DFT results

- hexagonal Ba2Zn6Ge3 (P-62m, #189): a learned potential, harmonic, on a structure that the potential relaxed and DFT didn't lowest optical phonon at Γ (negative if imaginary) by a learned potential 70 cm⁻¹, highest phonon at Γ without the LO shift by a learned potential 229 cm⁻¹, lowest phonon among the waves that double the cell (negative if imaginary) by a learned potential 49 cm⁻¹, most imaginary phonon (negative, or 0 if there is none) by a learned potential 0 cm⁻¹, top of the phonon spectrum by a learned potential 229 cm⁻¹, mean phonon frequency by a learned potential 125 cm⁻¹
- CaFe2O4-type magnesium aluminium oxide: a learned potential, harmonic, on a structure that the potential relaxed and DFT didn't lowest optical phonon at Γ (negative if imaginary) by a learned potential 121 cm⁻¹, highest phonon at Γ without the LO shift by a learned potential 877 cm⁻¹, lowest phonon among the waves that double the cell (negative if imaginary) by a learned potential 93 cm⁻¹, most imaginary phonon (negative, or 0 if there is none) by a learned potential 0 cm⁻¹, top of the phonon spectrum by a learned potential 958 cm⁻¹, mean phonon frequency by a learned potential 469 cm⁻¹ [measured: MgAl2O4 (cubic spinel, Fd-3m): highest zone-centre phonon = 768 cm⁻¹ (single crystal, confocal Raman)]
- tetragonal In4PS3 (I4/mmm, #139): a learned potential, harmonic, on a structure that the potential relaxed and DFT didn't lowest optical phonon at Γ (negative if imaginary) by a learned potential 64 cm⁻¹, highest phonon at Γ without the LO shift by a learned potential 272 cm⁻¹, lowest phonon among the waves that double the cell (negative if imaginary) by a learned potential -63 cm⁻¹, most imaginary phonon (negative, or 0 if there is none) by a learned potential -63 cm⁻¹, top of the phonon spectrum by a learned potential 272 cm⁻¹
- monoclinic Na3TiF6 (P2_1/c, #14): a learned potential, harmonic, on a structure that the potential relaxed and DFT didn't lowest optical phonon at Γ (negative if imaginary) by a learned potential 46 cm⁻¹, highest phonon at Γ without the LO shift by a learned potential 550 cm⁻¹, lowest phonon among the waves that double the cell (negative if imaginary) by a learned potential -40 cm⁻¹, most imaginary phonon (negative, or 0 if there is none) by a learned potential -40 cm⁻¹, top of the phonon spectrum by a learned potential 601 cm⁻¹
- MnP-type iridium monosilicide: a learned potential, harmonic, on a structure that the potential relaxed and DFT didn't lowest optical phonon at Γ (negative if imaginary) by a learned potential 90 cm⁻¹, highest phonon at Γ without the LO shift by a learned potential 432 cm⁻¹, lowest phonon among the waves that double the cell (negative if imaginary) by a learned potential 47 cm⁻¹, most imaginary phonon (negative, or 0 if there is none) by a learned potential -26 cm⁻¹, top of the phonon spectrum by a learned potential 463 cm⁻¹
- CaAgSi2 (Cmcm): a learned potential, harmonic, on a structure that the potential relaxed and DFT didn't lowest optical phonon at Γ (negative if imaginary) by a learned potential 92 cm⁻¹, highest phonon at Γ without the LO shift by a learned potential 448 cm⁻¹, lowest phonon among the waves that double the cell (negative if imaginary) by a learned potential 44 cm⁻¹, most imaginary phonon (negative, or 0 if there is none) by a learned potential 0 cm⁻¹, top of the phonon spectrum by a learned potential 451 cm⁻¹, mean phonon frequency by a learned potential 196 cm⁻¹
- YPd5As (P4/mmm): a learned potential, harmonic, on a structure that the potential relaxed and DFT didn't lowest optical phonon at Γ (negative if imaginary) by a learned potential 100 cm⁻¹, highest phonon at Γ without the LO shift by a learned potential 238 cm⁻¹, lowest phonon among the waves that double the cell (negative if imaginary) by a learned potential 46 cm⁻¹, most imaginary phonon (negative, or 0 if there is none) by a learned potential 0 cm⁻¹, top of the phonon spectrum by a learned potential 253 cm⁻¹, mean phonon frequency by a learned potential 150 cm⁻¹
- Ga2MoO6 (P42/mnm): a learned potential, harmonic, on a structure that the potential relaxed and DFT didn't lowest optical phonon at Γ (negative if imaginary) by a learned potential -59 cm⁻¹, highest phonon at Γ without the LO shift by a learned potential 859 cm⁻¹, lowest phonon among the waves that double the cell (negative if imaginary) by a learned potential -70 cm⁻¹, most imaginary phonon (negative, or 0 if there is none) by a learned potential -70 cm⁻¹, top of the phonon spectrum by a learned potential 859 cm⁻¹